Ca₄BiSbO [I4mm, tetragonal] by PBEsol → mean atomic volume 25 Å3/atom
Ti2Cl3Br3 [Cm] by PBE+D3(BJ) → mean atomic volume 25 Å3/atom
Si₂GeO₆ [C222, orthorhombic] by MACE-MPA-0 (machine-learned potential) → mean atomic volume 15 Å3/atom
In₃Se₂S [Cm, monoclinic] by PBE+D3(BJ) → mean atomic volume 28 Å3/atom
Li₂O [Fm3̄m, cubic] by PBE+D3(BJ) → mean atomic volume 8 Å3/atom; vs experiment: volume 8.19 Å³/atom (diffraction)
Li₂TaNbO₆ [C2, monoclinic] by PBE → mean atomic volume 13 Å3/atom
AlSb by PBE+D4 → mean atomic volume 29 Å3/atom; vs experiment: volume 28.86 Å³/atom (diffraction)
HfTiGe₂O₈ [I4̄m2, tetragonal] by WC → mean atomic volume 11 Å3/atom
CsGeBr₃ [I4/mcm, tetragonal] by PBE → mean atomic volume 35 Å3/atom
ordered Hf₀.₅Ti₀.₅O₂ [I4̄m2, tetragonal] by MACE-MPA-0 (machine-learned potential) → mean atomic volume 13 Å3/atom
BaCaTiNbO₆ [P4mm, tetragonal] by PBE → mean atomic volume 13 Å3/atom
Ag₂Cu₂ZnCd [Imm2, orthorhombic] by PET-OMAD-S (machine-learned potential) → mean atomic volume 16 Å3/atom
zinc-blende AlP by LDA → mean atomic volume 20 Å3/atom
Sc8AlGaN10 [R-3m] by SevenNet-l3i5+D3(BJ) (machine-learned potential) → mean atomic volume 11 Å3/atom
tetragonal SrSnO₃ [I4/mcm, tetragonal] by MACE-MPA-0 (machine-learned potential) → mean atomic volume 14 Å3/atom; vs experiment: SrSnO3 (Pnma): volume 13.13 Å³/atom (diffraction)
InAlSe₂Te [Cm, monoclinic] by PBE+D3(BJ) → mean atomic volume 25 Å3/atom
HfZrNb₂O₈ [I4̄2m, tetragonal] by PBEsol → mean atomic volume 11 Å3/atom
Co4Ni3PtB4 [Amm2] by PBEsol → mean atomic volume 9 Å3/atom
TlGaSeTe [R3m, rhombohedral] by MACE-MPA-0+D3(BJ) (machine-learned potential) (remark: doubtful: it relaxed to a cell whose proportions differ from the given one's by over 8%) → mean atomic volume 29 Å3/atom
CsRb₃Cl₂Br₂ [I4/mmm, tetragonal] by PBE → mean atomic volume 42 Å3/atom
Ba₂SrZr₂SnO₉ [P3m1, trigonal] by PBE → mean atomic volume 15 Å3/atom
zinc-blende Si₀.₅Ge₀.₅ by PW91 → mean atomic volume 22 Å3/atom
Mg₆SeS₅ [P31m, trigonal] by PBEsol → mean atomic volume 23 Å3/atom
Sn4S6TeSe [R3m] by PET-OMAD-S+D3(BJ) (machine-learned potential) → mean atomic volume 23 Å3/atom